Calculated properties

With r2SCAN+rVV10, we obtain for Be2SnSiAs4 (space group I-4) a volume of 20.4 Å³/atom.
With r2SCAN+rVV10, we obtain for Y<sub>2</sub>CaTe<sub>4</sub> (space group P2<sub>1</sub>/c) (no spin) a density of 4.87 g/cm³ and a cohesive energy of 4.61 eV/atom.
With DFT (r2SCAN), we obtain for a neutral Pt vacancy in Pt3In5 (space group I4/mmm) a change of the net moment by a vacancy of 0.00 μB.
Calculations on the (0001) surface of Hf4O2N3 (space group R-3m) with the study of adsorption in HSE06 (starting from r2SCAN's structures) yield an adsorption energy of H by HSE06 of 0.62 eV.
With r2SCAN+U, we obtain for V<sub>4</sub>Si<sub>3</sub>O<sub>16</sub> (space group I-43d) a shear modulus of 9 GPa and a Young's modulus of 23 GPa.
With r2SCAN+U, we obtain for Y18MnMo5O36 (space group P-1) a shear modulus of 60 GPa and a Young's modulus of 160 GPa.
With DFT (r2SCAN), we obtain for YFe3Co2 (space group P6/mmm) (elements: metals) an energy of the cheapest swap of two unlike atoms of -0.03 eV.
Calculations on Ga<sub>2</sub>Pd<sub>6</sub>Mg<sub>3</sub>Sb (space group I4/mmm) with DFT (PBEsol) yield a bulk modulus of 93 GPa.
With DFT (r2SCAN), we obtain for the (001) surface of Ta2RhAu (space group P4/nmm) (remark: on (001), next to Au) a barrier to splitting gaseous H2O in r2SCAN of 1.24 eV, a barrier to splitting adsorbed H2O in r2SCAN of 1.50 eV, a transition-state energy for splitting H2O in r2SCAN of 1.24 eV and an energy of H2O's fragments side by side in r2SCAN of 0.62 eV.
Calculations on an O<sub>i</sub> center in Co<sub>3</sub>CaAs<sub>8</sub>O<sub>16</sub> (space group P2/m) with DFT (r2SCAN) yield a binding energy of one added O atom of 1.00 eV, a volume that one added O atom takes up of 2.8 Å³, a change of the cell's net moment with one O atom added of 0.00 μB and a size of the change of volume on adding one O atom of 2.8 Å³.
With r2SCAN+U, we obtain for CuLi<sub>3</sub>F<sub>6</sub> (space group R-3) a formation energy of -2.57 eV/atom.
Calculations on Sn<sub>2</sub>AuPd<sub>5</sub> (space group Cmmm) with DFT (r2SCAN) yield a formation energy of -0.43 eV/atom.
With DFT (r2SCAN), we obtain for CaCdBeSO<sub>4</sub>F<sub>4</sub> (space group I-4m2) a density of 3.83 g/cm³, an energy above competing phases of 22 meV/atom and a cohesive energy of 4.74 eV/atom.
With DFT (r2SCAN), we obtain for YSGG (space group Ibca) a bulk modulus of 162 GPa.
With r2SCAN+rVV10, we obtain for a (110) slab of CdY<sub>2</sub>Se<sub>4</sub> (space group Imma) a surface energy of 0.49 J/m2.
With r2SCAN+rVV10, we obtain for Re<sub>2</sub>Zn<sub>4</sub>Te<sub>5</sub>O<sub>26</sub> (space group R-3) a magnetic moment of 0.00 μB/atom.
When SrO (Fm-3m) is measured, the density is 5.1 g/cm³ (cubic, 298 K) and the cohesive energy is 240 kcal/mol. With r2SCAN+rVV10, we obtain for rock salt strontium oxide a density of 5.07 g/cm³ and a cohesive energy of 5.44 eV/atom.
In experiments on CuBS2 (I-42d), the band gap is 3.61 eV (powder, UV-Vis diffuse reflectance). With DFT (r2SCAN), we obtain for CuBS<sub>2</sub> (space group P2<sub>1</sub>) a least direct gap in r2SCAN, from whose bands the model starts of 2.37 eV.
Calculations on ZrCs<sub>2</sub>Te<sub>3</sub>O<sub>12</sub> (space group R-3m) with DFT (r2SCAN) yield a mean surface energy of the equilibrium shape of 1.06 J/m², a flatness of the equilibrium shape of 1 and a formation energy of a 5 nm particle of -1.649 eV per atom.
Calculations on SrBa<sub>2</sub>B<sub>3</sub>O<sub>3</sub>N<sub>3</sub> (space group Cc) with DD-RSH-CAM yield a calculated band gap by DD-RSH-CAM of 5.24 eV.
With r2SCAN+U, we obtain for Mo<sub>2</sub>Cs<sub>3</sub>O<sub>8</sub> (space group C2/m) (remark: the magnetic order is undecided) a largest atomic moment of 0.43 μB, a magnetisation of 0.04 T and a lead of parallel spins over the best other order of 0.0 meV per magnetic atom.
Calculations on BeLi<sub>3</sub>Na<sub>3</sub>S<sub>4</sub> (space group P6<sub>3</sub>mc) with DFT (r2SCAN) yield a formation energy of -1.35 eV/atom.
With r2SCAN+DMFT at 1000 K with a fixed double counting, paramagnetic, we obtain for V<sub>3</sub>NiO<sub>6</sub> (space group R3) (double counting: fixed, kelvin: 1000) a paramagnet's gap by DMFT of 0.0 eV, a paramagnet's largest lasting local moment along one axis by DMFT of 1.70 μB and a largest instantaneous local moment along one axis by DMFT of 1.97 μB.
With DFT (r2SCAN), we obtain for Ti3Ir2O10 (space group Pmma) a formation energy of -2.35 eV/atom.
When GaGeTe (rhombohedral, R-3m) is measured, the density is 5.46 g/cm³ (calculated from lattice parameters, X-ray). Calculations on beta-gallium germanium telluride with r2SCAN+D4 yield a density of 5.37 g/cm³ and an energy above competing phases of -2 meV/atom.
Calculations on SnPdMg (space group F-43m) with DFT (r2SCAN) yield a calculated band gap of 0.00 eV.
Calculations on RuCo<sub>3</sub> (space group P6<sub>3</sub>/mmc) with DFT (r2SCAN) yield a formation energy of 0.17 eV/atom.
With DFT (r2SCAN), we obtain for ReYB<sub>4</sub> (space group Pbam) a bulk modulus of 238 GPa.
With DFT (r2SCAN), we obtain for Hf6NTe2 (space group P21212) a density of 11.14 g/cm³, an energy above competing phases of 12 meV/atom, a cohesive energy of 6.12 eV/atom and a states at Fermi level of 0.43 per eV per atom.
With HSE06 with spin-orbit coupling, we obtain for SrMgCdP2 (space group P21/c) an excess of the least direct gap over the band gap by HSE06 with spin-orbit coupling of 0.00 eV and a narrowing of HSE06's band gap by spin-orbit coupling of 0.01 eV.
Calculations on Sn<sub>7</sub>Ti<sub>3</sub>ScSbO<sub>16</sub> (space group P2/m) with hybrid DFT (HSE06) yield a calculated band gap of 1.90 eV.
Calculations on Ge<sub>11</sub>Si<sub>5</sub>O<sub>32</sub> (space group Cmmm) with DFT (r2SCAN) (remark: or more) yield a hole mass in the heaviest direction of 50 mₑ.